{"compound": "MgCd2Zn2Te5", "space_group": "Imm2", "method": "PBE+D3", "calculated smallest direct gap [eV]": 1.310}
{"compound": "Ga3PAs2", "space_group": "P63mc", "method": "RPBE", "calculated smallest direct gap [eV]": 1.017}
{"compound": "HfO2(100) surface", "space_group": "Pca21", "system": "10.4 Å film", "method": "PBE0@PBE", "calculated smallest direct gap [eV]": 6.701, "lab value": "bulk HfO2 (monoclinic, P21/c): smallest direct gap 5.61 eV (powder, 300 K, diffuse reflectance)"}
{"compound": "Al6As4SbP", "space_group": "Cm", "method": "HSE06@PBE", "calculated smallest direct gap [eV]": 2.141}
{"compound": "Ga3AlN4(010) surface", "space_group": "Cm", "system": "6.3 Å film", "method": "HSE06@PBE", "calculated smallest direct gap [eV]": 3.332, "lab value": "Ga3AlN4 (alloy, P63mc): band gap 3.95 eV (film, 106 nm, 300 K, spectroscopic ellipsometry)"}
{"compound": "MgSnN2", "space_group": "R3m", "method": "DFT-HSE06", "calculated smallest direct gap [eV]": 0.714, "lab value": "MgSnN2 (alloy, Fm-3m): band gap 2.3 eV"}
{"compound": "wurtzite GaN", "space_group": "P63mc", "system": "(10-10) surface, 11.0 Å film", "method": "HSE06@PBE", "calculated smallest direct gap [eV]": 2.824, "lab value": "bulk GaN (2H, P63mc): band gap 3.4 eV"}
{"compound": "ScInO3", "space_group": "R3c", "method": "DFT (LDA)", "calculated smallest direct gap [eV]": 2.811}
{"compound": "W2SSe3", "space_group": "C2/m", "system": "isolated sheet, 2 layers", "method": "DFT (LDA)", "calculated smallest direct gap [eV]": 1.490}
{"compound": "BaSrTiO4", "space_group": "I4mm", "method": "DFT-r2SCAN", "calculated smallest direct gap [eV]": 2.518}
{"compound": "Sb2S3", "space_group": "R-3m", "system": "isolated sheet, 2 layers", "method": "HSEsol", "calculated smallest direct gap [eV]": 0.815, "lab value": "bulk Sb2S3 (Pnma): smallest direct gap 1.72 eV (single crystal, optical absorption)"}
{"compound": "In4AlP4Sb(100) surface", "space_group": "I-4", "system": "9.3 Å film", "method": "DFT-PBEsol", "calculated smallest direct gap [eV]": 1.019}